Computed values

According to PBE, Pt₃PdSi₄ in Pm (with +1.5% equibiaxial strain parallel to (010) in the ordered crystal's frame) has an electronic density of states near the Fermi level (within about 0.4 eV) of 0.254 states/eV per atom.
At the MACE-MPA-0 (machine-learned potential) level, neutral antisite gallium on the ruthenium sublattice (Ga_{Ru}) in RuRhGa₂ in Fm3̄m (32-atom cell, chemical potentials of the pure elements) shows an E_form of 1.11 eV.
At the WC level, the (0001) surface of delta-Al3Ni2 in P-3m1 (4.9 Å film) (remark: doubtful: it includes the strain energy of another functional's geometry) shows a surface energy σ of 1.78 J/m².
According to LDA, zirconium diselenide (ZrSe₂) in P2₁/c (remark: doubtful: the gap is so narrow that the bands may be crossed or inverted) has a calculated E_g of 0.14 eV. As measured, ZrSe2 (1T, P-3m1) has a band gap of 1.2 eV.